When gallium monophosphide (GaP) ((111) plane strained biaxially by -3%) is calculated with DFT-PBEsol (remark: without LO-TO splitting), the top optical phonon is 380 cm⁻¹. In the lab, unstrained GaP (zinc blende, F-43m) shows a highest zone-centre phonon of 367 cm⁻¹ (Raman spectroscopy).
When cubic rhenium(VI) oxide (under an applied pressure of 5 GPa) is calculated with DFT-PBEsol, the lowest optical phonon at the zone centre (negative if imaginary) is 364.0 cm⁻¹.
When Al2ScN3 [P3m1] (+3% uniaxial deformation along [0001], cell otherwise fixed) is calculated with PBE0, the calculated band gap is 4.79 eV.
When aluminium arsenide (AlAs) ((110) plane strained biaxially by -1.6%) is calculated with DFT-r2SCAN, the calculated band gap is 1.59 eV. In experiments on unstrained AlAs (zinc blende, F-43m), the band gap is 2.15 eV (300 K, indirect).
We ran PET-MAD-S 1.6 (machine-learned potential) on W7Ta [P-4m2] and found that its shear modulus (Hill average) is 120.3 GPa, its Young's modulus (Hill average) is 307.7 GPa, its elastic constant C11 is 446.9 GPa, its elastic constant C12 is 130.2 GPa, its elastic constant C13 is 121.8 GPa and its elastic constant C33 is 447.7 GPa.
When Nb4CN2 [I4/mmm] is calculated with DFT-PBEsol, the resistivity at 300 K is 34.0 μΩ cm.
We ran PET-OMat-S (machine-learned potential) on Cu2MoTi [Pmmm] and found that its lowest optical phonon at the zone centre (negative if imaginary) is 109.7 cm⁻¹.
When ZnBeSeTe [P3m1] ((0001) plane strained biaxially by -0.5%) is calculated with DFT-PBEsol, the transverse speed of sound in a polycrystal is 2.536 km/s and the elastic Debye temperature is 300.2 K.
We ran DFT-PBE on Pd2CaP2 [I4/mmm] and found that its volume is 17.1 Å³ per atom.
When omeiite (OsAs2) [Pnnm] is calculated with DFT-PBEsol, the volume is 16.9 Å³ per atom. In the lab, it shows a volume of 16.66 Å³/atom (298 K, diffraction).
When ordered Hf0.5Zr0.25Ti0.25N [P4mm] is calculated with SevenNet-l3i5 (machine-learned potential) (remark: without LO-TO splitting), the top optical phonon is 577 cm⁻¹.
When Mo2TiNb [Cmmm] is calculated with DFT-r2SCAN, the density of states within about 0.2 eV of the Fermi level is 1.004 states/eV per atom, the mean Fermi velocity is 4.004 10⁵ m/s, the shear modulus (Hill average) is 63.21 GPa, the Young's modulus (Hill average) is 171.7 GPa, the Drude plasma energy (mean over directions) is 6.462 eV and the resistivity times mean free path, ρλ (mean over directions) is 6.760 10⁻¹⁶ Ω m².
When MoTiN2 [Imm2] is calculated with DFT-PBE, the energy of formation is -1.05 eV per atom.
We ran DFT-PBEsol on SnTa3 [Pm-3n] and found that its volume is 18.2 Å³ per atom. Experimentally, it has a volume of 18.36 Å³/atom (diffraction).
We ran PET-MAD-S 1.6+D3(BJ) (machine-learned potential) on brucite MgH2O2 [P-3m1] (+2.4% shear strain between [11-20] and [1-100]) and found that its energy relative to the unstrained cell is 0.862 meV/atom and its shear stress is 1.506 GPa.
We ran MACE-MPA-0+D3(BJ) (machine-learned potential) on AlB2N3 [I-4m2] ((001) plane strained biaxially by -1.6%) and found that its energy relative to the unstrained cell is 6.007 meV/atom and its mean in-plane stress, positive in tension is -8.512 GPa.
When NbP [I41md] (at 12 GPa) is calculated with DFT-PBEsol, the change in volume is -5.237 %.
When B1 zinc monoxide is calculated with DFT-PBEsol, the shear modulus (Hill average) is 69.27 GPa, the Young's modulus (Hill average) is 185.0 GPa, the elastic constant C11 is 257.5 GPa, the elastic constant C12 is 152.0 GPa and the elastic constant C44 is 83.13 GPa. In experiments on ZnO (P63mc), the shear modulus is 44.2 GPa and the Young's modulus is 116 GPa (ceramic, 298 K, 1.8% porosity).
When breithauptite (NiSb) [P63/mmc] is calculated with PET-OMAD-S (machine-learned potential), the volume is 16.9 Å³ per atom. As measured, it has a volume of 17.28 Å³/atom (diffraction).
When B3 beryllium selenide (under an applied pressure of 12 GPa) is calculated with PET-OMAD-S (machine-learned potential), the volume is 14.9 Å³ per atom.
We ran PET-MAD-S 1.6 (machine-learned potential) on SiTiN2 [P4/nmm] and found that its energy of formation is -1.05 eV per atom.
We ran optB88-vdW on W3Ta2 [R-3m] and found that its density of states within about 0.2 eV of the Fermi level is 0.413 states/eV per atom.
When iridium (Ir) ((001) plane strained biaxially by +1.5%) is calculated with PET-OMat-S (machine-learned potential), the volume is 14.8 Å³ per atom. Experiment gives unstrained Ir (Fm-3m) a volume of 14.15 Å³/atom (diffraction).
When elemental barium (Ba) [Im-3m] (under an applied pressure of 4.5 GPa) is calculated with DFT-r2SCAN, the volume is 46.4 Å³ per atom. As measured, Ba (Im-3m) at ambient pressure has a volume of 63.44 Å³/atom (300 K, diffraction).